Calculations on Co1 Rh1 [#187] (biaxially strained by -2% in the (0001) plane) with MS2 yield a calculated band gap of 0.00 eV.

Calculations on NaAlSi [P4/nmm] (+0.75% uniaxial strain along [001]) with DFT (PBEsol) yield a calculated band gap of 0.00 eV. Measurements on unstrained NaAlSi (P4/nmm) find a band gap of 0 eV (a metal, no gap).

With HSEsol, we obtain for As4 Cd1 In4 Se1 [#160] (lattice fixed to that of CdIn4As4S) a calculated band gap of 0.21 eV.

Calculations on a 2D sheet of Br6 Cr1 Fe1 with DFT (PBEsol) yield a calculated band gap of 0.45 eV.